Computed values

## Sr2AsF (space group P4/mmm), -3% biaxial strain in the (001) plane
r2SCAN results
energy relative to the unstrained cell: 24.58 meV/atom
mean in-plane stress, positive in tension: -5.120 GPa

## Y$_{2}$Al$_{3}$N$_{5}$ (yttrium aluminum nitride) (space group Immm)
PET-MAD-S 1.6 (machine-learned potential) results
remark: without LO-TO splitting
highest zone-center phonon frequency: 775 cm⁻¹

## InAgO (indium silver oxide) (space group P4/mmm), in the InNaO lattice
PBEsol results
mean distance to the nearest neighbour: 2.270 Å
mean distance from the Ag site to its 4 nearest neighbours: 2.366 Å

## half-Heusler TaFeSb, biaxially strained by +1% in the (001) plane, cell otherwise fixed
PET-OMat-S (machine-learned potential) results
energy relative to the unstrained cell: 4.606 meV/atom
mean in-plane stress, positive in tension: 4.119 GPa

## Pd$_{3}$Mn intermetallic (space group Pm$\bar{3}$m), in the Ni$_{3}$Mn lattice
r2SCAN results
net magnetic moment: 1.12 μB per atom

## NiAs-type NiS, biaxially strained by +2.4% in the (11$\bar{2}$0) plane, cell otherwise fixed
PBEsol results
mean distance to the nearest neighbour: 2.365 Å
shortest distance from S to its first shell of neighbours: 2.365 Å
longest distance from S to its first shell of neighbours: 2.400 Å

## Pb$_{2}$SnTiO$_{6}$ (lead tin titanium oxide) (space group Pmm2)
LAK results
hole mass (harmonic mean over directions): 0.627 m_e

## Sc$_{2}$O$_{3}$ (scandium oxide) (space group R3m), uniaxial strain ε = +2.4% along [11$\bar{2}$0]
PBEsol results
computed smallest direct gap: 3.478 eV
observed: unstrained Sc2O3 (Ia-3): band gap 6.3 eV

## Y$_{3}$In$_{2}$N$_{5}$ (yttrium indium nitride) (space group R$\bar{3}$m)
PBE results
remark: doubtful: it includes the strain energy of another functional's geometry
formation energy: -0.91 eV per atom

## InB3N3As (space group Pmm2), at 0.5 GPa
PBE+D3 results
computed band gap: 0.00 eV

## LaPd$_{3}$N$_{2}$I$_{2}$ (space group Cc)
PBE results
volume: 24.2 Å³ per atom

## WC-type NbN (space group P$\bar{6}$m2)
PET-OMat-S (machine-learned potential) results
formation energy: -1.15 eV per atom
observed: NbN (phase not stated): formation enthalpy -236.4 kJ/mol (298.15 K)

## Cd$_{2}$SSe (space group P3m1), (11$\bar{2}$0)-plane biaxial strain: +1.5%
MACE-MPA-0 (machine-learned potential) results
volume: 28.7 Å³ per atom

## InAl$_{3}$As$_{4}$ (indium aluminum arsenide) (space group P$\bar{4}$3m), uniaxial strain ε = +1.5% along [001]
PBE results
density: 4.111 g/cm³
mean distance to the nearest neighbour: 2.517 Å
shortest distance from In to its first shell of neighbours: 2.641 Å
longest distance from In to its first shell of neighbours: 2.641 Å
mean transverse strain: -0.478 %

## MnCo$_{6}$Pt intermetallic (space group P4/mmm)
PBE results
net magnetic moment: 1.27 μB per atom

## CsBe2BO3F2 (space group R32)
HSE06@PBE results
computed smallest direct gap: 7.662 eV
observed: optical gap 8.23 eV (UV absorption edge)

## SnBi$_{2}$S$_{6}$ (tin bismuth sulfide) (space group R3), biaxially strained by +2% in the (0001) plane, cell otherwise fixed
PBE+D3(BJ) results
computed band gap: 0.00 eV

## Cs$_{2}$AgTiF$_{6}$ (cesium silver titanium fluoride) (space group Fm$\bar{3}$m), in the Rb$_{2}$AgTiF$_{6}$ lattice
PBE results
computed band gap: 0.00 eV

## FeCoNi intermetallic (space group I4mm)
PBE results
net magnetic moment: 1.64 μB per atom
observed: Fe0.333Co0.333Ni0.333 (alloy, Fm-3m): saturation moment per atom 1.702 μB (5 K, SQUID magnetometry)

## SrPbTi2O6 (space group I4mm), -0.75% uniaxial strain along [001]
PBEsol results
volume: 12.0 Å³ per atom

## AlSb (space group F-43m), on the lattice of GaSb
rev-vdW-DF2 results
computed band gap: 1.25 eV
observed: unstrained AlSb (zincblende, F-43m): band gap 1.58 eV (300 K)

## 2H-WSSe, (0001)-plane biaxial strain: -1%
PBE+D3(BJ) results
lowest optical phonon at the zone centre (negative if imaginary): 28.67 cm⁻¹
mean electronic relative permittivity: 12.43
long-wavelength refractive index (mean over directions): 3.525

## TiPbSb2 (space group R3m), -2.4% uniaxial strain along [0001]
PBE results
remark: without LO-TO splitting
highest zone-center phonon frequency: 246 cm⁻¹

## Mn$_{4}$Se$_{3}$Te (space group Pmm2), uniaxial strain ε = -1.2% along [100]
PBE results
longest distance from Mn to its first shell of neighbours: 3.250 Å
mean transverse strain: 0.363 %

## TiSiC2 (space group P3m1), +1% biaxial strain in the (0001) plane
GW (G0W0 from PBEsol) results
computed smallest direct gap: 1.804 eV

## Mg$_{4}$SnSiO$_{8}$ (space group P3m1), uniaxial strain ε = +1% along [0001]
PBEsol results
mean transverse strain: -0.259 %

## ZrTa2C3 (space group P2/m)
PBE results
remark: doubtful: it includes the strain energy of another functional's geometry
energy relative to the P21/m order: 16.03 meV/atom

## In$_{2}$AsSb (space group P3m1), biaxially strained by +3% in the (0001) plane, cell otherwise fixed
SevenNet-l3i5 (machine-learned potential) results
remark: without LO-TO splitting
highest zone-center phonon frequency: 191 cm⁻¹

## ZrPI, freestanding sheet, strained +3% along both in-plane axes
PET-MAD-S 1.6 (machine-learned potential) results
energy relative to the unstrained cell: 17.42 meV/atom
mean in-plane stress, positive in tension: 1.975 N/m

## FeCoPtNi intermetallic (space group Pmmm)
MACE-MPA-0 (machine-learned potential) results
volume: 12.6 Å³ per atom

## WVS2Se2 (space group P3m1)
PBE+rVV10L results
remark: doubtful: it includes the strain energy of another functional's geometry
formation energy: -0.77 eV per atom

## ZnO (zinc oxide), (0001)-plane biaxial strain: +3%
Tersoff (force field) results
remark: without LO-TO splitting
highest zone-center phonon frequency: 618 cm⁻¹
observed: unstrained ZnO (P63mc): highest zone-centre phonon 551.7 cm⁻¹ (single crystal, 10 K, inelastic neutron scattering)